Simulation summary

| Formula | Symmetry | Case | Theory | Remark | Result | measured |
|---|---|---|---|---|---|---|
| BaSr2Hf3O9 | P4/mmm | - | PBEsol | - | CBM effective mass 0.46 m0 | - |
| KIr4O8 | I4/m | +1% uniaxial strain along [001] | vdW-DF2 | - | computed energy band gap 0.0 eV | - |
| WMo3O12 | Pm | - | HSE06@PBE | - | computed energy band gap 3.0 eV | - |
| elpasolite dipotassium sodium hexafluoroaluminate | - | biaxial ε_∥ = -2.25%, (111) plane | LDA | - | energy relative to the unstrained structure 5.012 meV atom⁻¹; avg. in-plane stress (+ = tension) -2.977 GPa | - |
| sodium bismuth fluoride | R-3m | - | PET-MAD-S 1.6+D3(BJ) (machine-learned potential) | - | V/N 15 A^3/atom | - |
| Rb3NiGe2O7 | C2/c | - | PBE+U | - | formation energy per atom -1.9 eV per atom | - |
| Ba2NbSnO6 | P4/mmm | external pressure of 12 GPa | PET-MAD-S 1.6 (machine-learned potential) | - | V/N 13 A^3/atom | - |
| LiNbO3-type InFeO3 | R3c | +2% biaxial strain in the (11-20) plane, other dimensions held | r2SCAN | not the ground state | net spin moment 1.0 μB/atom | - |
| AlW | Cmmm | lattice fixed to that of TiW | WC | - | density of electronic states g(E) within roughly 0.2 eV on either side of the Fermi level 0.504 states/eV per atom; mean Fermi velocity ⟨v_F⟩ 6.438 10⁵ m/s | - |
| TiCoSi | P-62m | +1.5% uniaxial strain along [0001] | PBEsol | - | density of electronic states g(E) within roughly 0.2 eV on either side of the Fermi level 0.679 states/eV per atom; energy relative to the unstrained structure 1.615 meV atom⁻¹; σ (uniaxial, tension positive) 3.319 GPa | - |
| Hf2Ti3N5 | R-3m | +2.4% uniaxial strain along [0001] | PET-OMat-S (machine-learned potential) | - | energy relative to the unstrained structure 6.090 meV atom⁻¹; σ (uniaxial, tension positive) 7.762 GPa | - |
| LaPt5 | P6/mmm | biaxial ε_∥ = +3%, (0001) plane | PBE | - | V/N 20 A^3/atom | unstrained LaPt5 (P6/mmm): volume 18.42 Å³/atom (diffraction) |
| Fe2CoNi | P2/m | uniaxially strained by -1% along [010] | EAM (force field) | - | energy relative to the unstrained structure 0.466 meV atom⁻¹; σ (uniaxial, tension positive) -1.289 GPa | - |
| zincblende molybdenum mononitride | - | - | PBE | - | density of electronic states g(E) within roughly 0.2 eV on either side of the Fermi level 1.015 states/eV per atom; mean Fermi velocity ⟨v_F⟩ 3.960 10⁵ m/s | - |
| AuAg2In | P-6m2 | - | MACE-MPA-0 (machine-learned potential) | - | Hill shear modulus 17.09 GPa; polycrystalline Young's modulus (Hill) 47.56 GPa; C11 87.75 GPa; C12 65.82 GPa; C13 59.75 GPa; C33 115.8 GPa | - |
| HfZrN2 | P4/nmm | - | LDA | - | density of electronic states g(E) within roughly 0.2 eV on either side of the Fermi level 0.301 states/eV per atom | - |
| zirconium diphosphide | Pnma | uniaxially strained by +2% along [010] | PBE | - | V/N 17 A^3/atom | unstrained ZrP2 (Pnma): volume 16.69 Å³/atom (diffraction) |
| HfWO4 | Pc | +2% uniaxial strain along [001] | PBEsol | - | maximum first-shell W–neighbour separation r_max 2.175 Å | - |
| PdNiSi2 | Pmc21 | biaxial ε_∥ = -3%, (100) plane | PET-OMat-S (machine-learned potential) | - | V/N 13 A^3/atom | - |
| SrCaScTcO6 | F-43m | - | vdW-DF2 | doubtful: it includes the strain energy of another functional's geometry | formation energy per atom -2.9 eV per atom | - |
| SnSi3O8 | C2 | biaxial ε_∥ = +3%, (001) plane | rigid-ion Morse (force field) | - | V/N 16 A^3/atom | - |
| In3Ga3P5As | P3m1 | [1-100], [0001] shear strain component = +4.5% | r2SCAN | - | computed min. direct gap 0.460 eV | - |
| MgZnSn2O6 | R3 | biaxial ε_∥ = +1.2%, (0001) plane | MACE-MPA-0 (machine-learned potential) | - | energy relative to the unstrained structure 3.420 meV atom⁻¹; avg. in-plane stress (+ = tension) 3.828 GPa | - |
| zincblende SiGe | - | - | PBEsol | - | formation energy per atom 0.0 eV per atom | - |
| Ge2SbGaTe5 | P3m1 | biaxial ε_∥ = +0.75%, (0001) plane | LDA+SOC | - | density of electronic states g(E) within roughly 0.2 eV on either side of the Fermi level 0.317 states/eV per atom | - |
| SnS | P63mc | on the lattice of PbS | rev-vdW-DF2 | - | computed energy band gap 0.0 eV | unstrained SnS (Pnma): band gap 1.01 eV (powder, diffuse reflectance spectroscopy) |
| CdHgZn2Te4 | Cm | uniaxially strained by +3% along [010] | Stillinger-Weber (force field) | - | energy relative to the unstrained structure 4.904 meV atom⁻¹; σ (uniaxial, tension positive) 1.698 GPa | - |
| Al4TeSe2S | P3 | +2% biaxial strain parallel to (0001), zero out-of-plane strain | PET-OMat-S+D3(BJ) (machine-learned potential) | - | energy relative to the unstrained structure 6.676 meV atom⁻¹; avg. in-plane stress (+ = tension) 2.036 GPa | - |
| Ta2MoS8 | Cmmm | - | PBEsol | - | computed energy band gap 0.0 eV | - |
| YInAlN3 | P3m1 | - | PBE | - | V/N 12 A^3/atom | - |
| TaWC | P3m1 | - | PET-OMat-S (machine-learned potential) | - | C44 113.5 GPa; polycrystalline Poisson's ratio ν (Hill average) 0.297; speed of sound (longitudinal, polycrystalline) 5.280 km/s; polycrystalline transverse sound velocity 2.837 km/s; Debye characteristic temperature from elastic data 398.2 K | - |
| InGaO3 | Cm | biaxial ε_∥ = +1.2%, (001) plane | PBEsol | - | energy relative to the unstrained structure 1.539 meV atom⁻¹; avg. in-plane stress (+ = tension) 2.043 GPa | - |